Computed values

AgCuO4 (Amm2, orthorhombic)
functional: DFT (PBE)
formation energy from the elements: 0.2 eV atom⁻¹

AgCu7O4 (C2/m, monoclinic), +3% biaxial strain in the (001) plane
functional: DFT (PBE)
volume: 14 Å³ per atom

Co3NiSi8 (C2/m, monoclinic), +1% uniaxial strain along [010]
functional: r2SCAN meta-GGA
first-shell Co bond distance (max.): 2.314 Å
⟨ε⊥⟩: -0.291 %

SnHfN2 (Ima2, orthorhombic)
functional: GLLB-SC
directionally averaged hole effective mass (harmonic mean): 0.743 m0

Ga-II (I-43d, cubic), +1.6% uniaxial strain along [111]
functional: r2SCAN meta-GGA
unit-cell edge length a: 5.987 Å
volumetric mass density: 6.476 g/cc
mean nearest-neighbour distance: 2.784 Å
minimum first-shell distance around Ga: 2.784 Å
first-shell Ga bond distance (max.): 2.829 Å
⟨ε⊥⟩: -0.607 %
expt.: unstrained Ga (Cmce): density = 5.9037 g/cm³ (302.9 K, solid at the melting point)

YSc2GaN4 (C2/m, monoclinic), -3.6% uniaxial strain along [001]
functional: r2SCAN meta-GGA
calculated smallest valence-to-conduction band gap at the same k-point: 0.633 eV

Zr3Ge3N8 (C2, monoclinic)
functional: SevenNet-l3i5 (machine-learned potential)
frequency of the lowest Γ-point optical mode (negative values denote imaginary frequencies): 75.02 1/cm

Lu2NbVO8 (I-4)
functional: DFT (PBE)
remark: doubtful
directionally averaged hole effective mass (harmonic mean): 2.509 m0

HfNbCN (R3m, rhombohedral), -0.5% uniaxial strain along [0001]
functional: PET-MAD-S 1.6 (machine-learned potential)
E_strain: 0.292 meV/atom
uniaxial stress (+ tensile, − compressive): -1.643 GPa

Si2CGe (R3m, rhombohedral), -0.75% uniaxial strain along [11-20]
functional: GFN1-xTB (tight binding)
volume: 17 Å³ per atom

Li2SnV3O8 (Cc)
functional: PBE+U
largest local spin magnetic moment μ_spin: 1.850 Bohr magnetons

Ag5CuGaSn (Pmm2, orthorhombic), at 2.5 GPa
functional: PET-OMat-S (machine-learned potential)
volume: 17 Å³ per atom

ZrSe2 (Pbcn)
functional: revPBE
calculated smallest valence-to-conduction band gap at the same k-point: 0.184 eV
expt.: ZrSe2 (P-3m1): smallest direct gap = 1.61 eV

WMoCSi (P3m1, trigonal), +2% biaxial strain in the (0001) plane
functional: DFT (PBEsol)
average DOS within approximately ±0.2 eV of the Fermi level: 0.344 states/eV per atom
average electron speed at the Fermi level: 4.299 10⁵ m/s
E_strain: 14.22 meV/atom
mean in-plane stress σ∥ (positive = tensile): 9.046 GPa

rhombohedral BiFeO3 (R3c, rhombohedral), +3% biaxial strain in the (0001) plane
functional: DFT (PBEsol)
calculated smallest valence-to-conduction band gap at the same k-point: 1.006 eV

Li4H4SeSO10 (P1, triclinic), -0.5% uniaxial strain along [100]
functional: DFT (PBEsol)
volume: 11 Å³ per atom

CoZn5O6 (Cm, monoclinic)
functional: HSE06 hybrid DFT
remark: not the ground state
magnetic moment: 0.2 Bohr magnetons per atom

Ge3C2 (Imm2, orthorhombic), at 4 GPa
functional: optB86b-vdW
average DOS within approximately ±0.2 eV of the Fermi level: 0.143 states/eV per atom

Ga7AlP8 (P3m1, trigonal), -3% biaxial strain in the (0001) plane
functional: GFN1-xTB (tight binding)
volume: 21 Å³ per atom

Mn2FeTe3 (R-3c, rhombohedral), -3% biaxial strain in the (0001) plane
functional: PET-OMat-S (machine-learned potential)
remark: doubtful: it relaxed to a cell whose proportions differ from the given one's by over 8%
E_strain: 9.896 meV/atom
mean in-plane stress σ∥ (positive = tensile): -2.366 GPa

InAlO3 (Cm, monoclinic), -2.25% uniaxial strain along [001]
functional: DFT (PBE)
E_strain: 2.876 meV/atom
uniaxial stress (+ tensile, − compressive): -3.482 GPa

K4Ni3ZnF12 (Im-3m)
functional: PBE+U
volume: 14 Å³ per atom

Al3PAs2 (Imm2), at 1.5 GPa
functional: DFT (PBE)
remark: without LO-TO splitting
ω_max(Γ): 420 1/cm

Hg2SSe (Amm2)
functional: DFT-LDA
remark: doubtful: it includes the strain energy of another functional's geometry
formation energy from the elements: 0.0 eV atom⁻¹

Al2PSb (R3m, rhombohedral), +1% biaxial strain in the (0001) plane
functional: HSE06 hybrid DFT
calculated energy gap: 1.0 eV

CdSe (P6_3/mmc, hexagonal)
functional: DFT-LDA
shear modulus (VRH average): 13.81 GPa
Hill-averaged Young's modulus: 38.86 GPa
relative energy E_rel (reference: P3221 structure): 71.27 meV/atom
expt.: CdSe (P63mc): shear modulus = 15.3 GPa, Young's modulus = 41 GPa (polycrystal, 298 K)

HfTa2Si3C6 (P3m1, trigonal), on the lattice of Ta2VSi3C6
functional: DFT (PBE)
average DOS within approximately ±0.4 eV of the Fermi level: 0.198 states/eV per atom

In4AlGa3P6As2 (Pm, monoclinic), -2.4% biaxial strain in the (001) plane
functional: WC
remark: doubtful: the gap is so narrow that the bands may be crossed or inverted
calculated energy gap: 0.1 eV

Ga2TeSe (P-6m2, hexagonal), -1.2% biaxial strain in the (0001) plane
functional: DFT-LDA
calculated energy gap: 0.2 eV
expt.: GaTe0.5Se0.5 (alloy, monoclinic, C2/m): band gap = 1.8 eV (nanostructure, photoluminescence)

ZrTiSiGe (Pmmm, orthorhombic), +3% uniaxial strain along [001]
functional: DFT (PBE)
average DOS within approximately ±0.2 eV of the Fermi level: 0.514 states/eV per atom
average electron speed at the Fermi level: 3.519 10⁵ m/s
E_strain: 3.289 meV/atom
uniaxial stress (+ tensile, − compressive): 2.066 GPa

Al7P6As (Cm, monoclinic)
functional: GFN1-xTB (tight binding)
frequency of the lowest Γ-point optical mode (negative values denote imaginary frequencies): 72.85 1/cm

TiPtSi (Pnma, orthorhombic), +1% biaxial strain in the (001) plane
functional: DFT (PBEsol)
first-shell Ti bond distance (max.): 3.361 Å
(001) out-of-plane strain: -0.713 %